Simulation summary

Cs3Br2I (space group P-3m1) by HSE06 -> computed minimum vertical band gap 4.861 eV
γ-GaSe (space group R3m), +2% uniaxial strain along [1-100], other dimensions held by HSE06+D3 -> lowest optical-branch frequency at the BZ center (negative for an imaginary mode) 57.54 cm^-1
AgCuGa$_{2}$O$_{4}$ (space group P$\bar{6}$m2, no. 187) by HSE06 -> atomic volume 11.5 Å^3/atom
MgAgCl$_{3}$ (space group R$\bar{3}$, no. 148), +1.5% biaxial strain parallel to (0001) by HSE06+BSE -> binding energy E$_{b}$ of the lowest-energy direct exciton 0.639 eV, excitation energy of the lowest-lying bright excitonic state 4.052 eV, real part of the complex refractive index at 589 nm with excitonic effects 1.947
KLaBaF$_{6}$ (space group P3, no. 143) by PET-MAD-S 1.6 (machine-learned potential) (remark: doubtful; without LO-TO splitting) -> top zone-centre optical mode 399 cm^-1
ZrTi$_{2}$TaGe$_{2}$ (space group P4mm, no. 99) by r²SCAN -> ρ$_{0}$ × λ (∥ c) 24.47 10⁻¹⁶ Ω m²
AuPt3 (space group Pmmm), on the lattice of RhPt3 by r²SCAN -> average nearest-neighbor distance 2.728 angstrom, Au-site bond length averaged over the 12 nearest neighbours 2.773 angstrom
Y6P3Te2S (space group C2/m) by PBEsol -> longitudinal wave speed c$_{L}$ in a polycrystal 5.327 km/s, aggregate shear-wave velocity V$_{S}$ 3.106 km/s, θ$_{D}$ from the mean sound velocity 356.8 K
zinc monoxide (ZnO), -1.2% biaxial strain parallel to (10$\bar{1}$0) by rigid-ion Morse (force field) -> atomic volume 11.5 Å^3/atom; vs experiment: unstrained ZnO (P63mc): volume = 11.90 Å³/atom (293 K, diffraction)
cubic Laves phase HfCr$_{2}$ by HSE06 (remark: without LO-TO splitting) -> top zone-centre optical mode 333 cm^-1
Pd$_{2}$AgAu (space group P2/m, no. 10) by MS-PBEl -> atomic volume 15.8 Å^3/atom
SrCaSb$_{4}$ (space group P$\bar{1}$, no. 2), +1% biaxial strain parallel to (001) by HSE06 -> atomic volume 31.1 Å^3/atom